Formula; Symmetry; System; experiment; Method; Result
KLaIn2Cl6; R3; -; -; r2SCAN; "stiffness matrix element C13 8.87 GPa; stiffness matrix element C33 8.46 GPa; stiffness matrix element C44 4.56 GPa; ν_H 0.387; polycrystalline longitudinal sound velocity 2.247 km s⁻¹; isotropic aggregate V_S 0.965 km s⁻¹"
PN9; R-3; -; -; r²SCAN+D3(BJ); V/N 15 A^3/atom
CrIr2; Cmcm; -; -; SevenNet-0 (machine-learned potential); wavenumber of the lowest-lying optical phonon at the Brillouin zone centre (negative if imaginary) 50.78 cm-1
Ta3Co7FeAl; P3m1; -; -; PBEsol+SOC; magnetization M 0.4 μB/atom
Co4IrNiAl2; Cmmm; -; -; MACE-MPA-0 (machine-learned potential); wavenumber of the lowest-lying optical phonon at the Brillouin zone centre (negative if imaginary) 26.07 cm-1
CaCdZn2O4; P3m1; -; -; HSE06@PBE; calculated smallest valence-to-conduction band gap at the same k-point 2.268 eV
C18H10Cl2N2O4; P21/c; at 1.5 GPa; C18H10Cl2N2O4 (P21/c) at ambient pressure: volume = 10.73 Å³/atom (305 K, diffraction); rVV10; V/N 9 A^3/atom
FeNi5Au2N2; I4/mmm; -; -; LDA; magnetization M 0.4 μB/atom